Computed values

cubic PaPt2Al (space group Fm-3m, no. 225) by r2SCAN, from the optical spectrum -> plasma frequency ωp of the free electrons 4.81 eV
CuAsTe (space group Pnma) by r2SCAN, from the optical spectrum -> plasma frequency ωp of the free electrons 1.79 eV
Mg2Pd5Te (space group Pbam) by r2SCAN, from the optical spectrum -> plasma frequency ωp of the free electrons 3.88 eV
tetragonal Ca3Ni4B4N3 (space group I4/mmm, no. 139) by r2SCAN, from the optical spectrum -> plasma frequency ωp of the free electrons 3.47 eV
C36 MgNi2 (space group P63/mmc) by r2SCAN+rVV10, from the optical spectrum -> plasma frequency ωp of the free electrons 3.48 eV
monoclinic Zr2RhCu (space group P2_1/m, no. 11) by r2SCAN, from the optical spectrum -> plasma frequency ωp of the free electrons 3.03 eV
Ti4SiN3 (space group P63/mmc) by r2SCAN, from the optical spectrum -> plasma frequency ωp of the free electrons 4.32 eV
tetragonal HfZr2Ge2 (space group P4/mbm, no. 127) by r2SCAN, from the optical spectrum -> plasma frequency ωp of the free electrons 3.24 eV
hexagonal LaCuSi (space group P6_3/mmc, no. 194), wavelength: 633, thickness: 10 by PBEsol, from the optical spectrum -> plasma frequency ωp of the free electrons 2.50 eV
rhombohedral Hf2CN (space group R-3m, no. 166) by r2SCAN, from the optical spectrum -> plasma frequency ωp of the free electrons 6.94 eV
trigonal NiCuSb2 (space group P-3m1, no. 164) by r2SCAN, from the optical spectrum -> plasma frequency ωp of the free electrons 6.22 eV
tetragonal Ba2O (space group P4/nmm, no. 129) by r2SCAN, from the optical spectrum -> plasma frequency ωp of the free electrons 1.00 eV
Heusler ScNi2Al, wavelength: 633, thickness: 10 by PBEsol, from the optical spectrum -> plasma frequency ωp of the free electrons 5.37 eV
hexagonal Ti2SbP (space group P6_3/mmc, no. 194), wavelength: 555, thickness: 200 by PBEsol, from the optical spectrum -> plasma frequency ωp of the free electrons 2.31 eV
cubic Os3Si7 (space group Im-3m, no. 229) by r2SCAN, from the optical spectrum -> plasma frequency ωp of the free electrons 2.47 eV
orthorhombic LaSc2S4 (space group Pnma, no. 62) by r2SCAN, from the optical spectrum -> plasma frequency ωp of the free electrons 2.04 eV
hexagonal TaSe2 (space group P-6m2, no. 187) by r2SCAN+rVV10, from the optical spectrum -> plasma frequency ωp of the free electrons 2.07 eV; vs observed: TaSe2 (P63/mmc): plasma energy 0.746 eV (single crystal, along c, polarised reflectivity)
Nb3Pd (space group Cmmm), wavelength: 555, thickness: 200 by PBEsol, from the optical spectrum -> plasma frequency ωp of the free electrons 6.05 eV
Ru3Ge7 (space group Im-3m), wavelength: 555, thickness: 200 by PBEsol, from the optical spectrum -> plasma frequency ωp of the free electrons 3.00 eV
orthorhombic FeCoSi (space group Pnma, no. 62) by r2SCAN, from the optical spectrum -> plasma frequency ωp of the free electrons 4.88 eV
Ti3Tc2Sn (space group P4/mmm) by r2SCAN, from the optical spectrum -> plasma frequency ωp of the free electrons 2.43 eV
rhombohedral Sc2AsTe (space group R-3m, no. 166) by r2SCAN+rVV10, from the optical spectrum -> plasma frequency ωp of the free electrons 3.81 eV
Mg4Pt2GaGe (space group P-4m2) by r2SCAN, from the optical spectrum -> plasma frequency ωp of the free electrons 4.05 eV
FeB-type TiSi, wavelength: 633, thickness: 10 by r2SCAN, from the optical spectrum -> plasma frequency ωp of the free electrons 2.52 eV
Ho3InN (space group Pm-3m) by r2SCAN, from the optical spectrum -> plasma frequency ωp of the free electrons 3.31 eV
rhombohedral Ta5Mo4Fe (space group R-3m, no. 166), wavelength: 633, thickness: 10 by r2SCAN, from the optical spectrum -> plasma frequency ωp of the free electrons 4.91 eV
tetragonal ZrTiN2 (space group P4/mmm, no. 123) by r2SCAN, from the optical spectrum -> plasma frequency ωp of the free electrons 7.73 eV
cubic PdSe2 by r2SCAN, from the optical spectrum -> plasma frequency ωp of the free electrons 3.48 eV
orthorhombic ThCoC2 (space group Amm2, no. 38) by r2SCAN, from the optical spectrum -> plasma frequency ωp of the free electrons 3.02 eV
Pd2MnIn (space group Fm-3m) by r2SCAN, from the optical spectrum -> plasma frequency ωp of the free electrons 7.33 eV
tetragonal MgPd5Te (space group P4/mmm, no. 123), wavelength: 500, thickness: 10 by r2SCAN, from the optical spectrum -> plasma frequency ωp of the free electrons 3.38 eV
orthorhombic TaW (space group Imma, no. 74) by r2SCAN, from the optical spectrum -> plasma frequency ωp of the free electrons 6.64 eV